DFT results

MAB phase AlMo2B2
functional: SOGGA
mean atomic volume: 10.9 Å3/atom

tetragonal KRbH2I4 (I422, tetragonal)
functional: vdW-DF-cx
mean atomic volume: 35.4 Å3/atom

tetragonal PbZnS2 (P4/mmm, tetragonal)
functional: r²SCAN
mean atomic volume: 21.8 Å3/atom

monoclinic NbBi2NaO6 (P2_1/c, monoclinic)
functional: r2SCAN+D3(BJ)-ATM
mean atomic volume: 13.6 Å3/atom

tetragonal VTiO4 (I4_1md, tetragonal)
functional: r²SCAN
mean atomic volume: 10.2 Å3/atom

trigonal GaIn2As2Sb (P-3m1, trigonal)
functional: r²SCAN
mean atomic volume: 23.3 Å3/atom

tetragonal CuFe2Zr3 (P4/mmm, tetragonal)
functional: PET-OMat-S (machine-learned potential)
mean atomic volume: 16.4 Å3/atom

BaSrSn3O8 (Cm)
functional: PBEsol
mean atomic volume: 15.5 Å3/atom

tetragonal IrMnCaGe2 (I-4m2, tetragonal)
functional: PET-OMat-S (machine-learned potential)
mean atomic volume: 18.0 Å3/atom

Pt (Fm-3m)
functional: r²SCAN
mean atomic volume: 15.3 Å3/atom
experiment: volume = 15.08 Å³/atom (diffraction)

trigonal Ba3AsPS8 (P3m1, trigonal)
functional: PET-OMAD-S (machine-learned potential)
mean atomic volume: 25.4 Å3/atom

CaO4Cl2 (Ccce)
functional: r2SCAN+D3(BJ)
mean atomic volume: 14.2 Å3/atom
experiment: volume = 14.84 Å³/atom (293 K, diffraction)

monoclinic La2Ca3BaN4 (Pm, monoclinic)
functional: r2SCAN+D3(BJ)
mean atomic volume: 23.2 Å3/atom

monoclinic Bi4SSe5 (Cm, monoclinic)
functional: PET-MAD-S 1.6+D3(BJ) (machine-learned potential)
mean atomic volume: 28.4 Å3/atom

trigonal InAlN2 (P3m1, trigonal)
functional: MS2
mean atomic volume: 12.9 Å3/atom

tetragonal Al2MnTi (P4/mmm, tetragonal)
functional: PET-OMat-S (machine-learned potential)
mean atomic volume: 14.7 Å3/atom

orthorhombic PtTi2Zr3 (Cmmm, orthorhombic)
functional: PET-OMat-S (machine-learned potential)
mean atomic volume: 19.6 Å3/atom

VWRh4 (P2/m)
functional: r²SCAN
mean atomic volume: 14.0 Å3/atom

Zn3V2O8 (R-3m)
functional: PET-OMAD-S+D3(BJ) (machine-learned potential)
mean atomic volume: 10.8 Å3/atom

tetragonal GaNiScLu (I4/mmm, tetragonal)
functional: r²SCAN
mean atomic volume: 18.3 Å3/atom

orthorhombic Ga2InSb3 (C222_1, orthorhombic)
functional: MACE-MPA-0 (machine-learned potential)
mean atomic volume: 25.4 Å3/atom

tetragonal Pt4Ta (I4/m, tetragonal)
functional: SevenNet-0 (machine-learned potential)
mean atomic volume: 16.0 Å3/atom

cubic SnBeLi2 (F-43m, cubic)
functional: TM
mean atomic volume: 14.3 Å3/atom

LuAlHF5 (I4mm)
functional: HSE06
mean atomic volume: 15.1 Å3/atom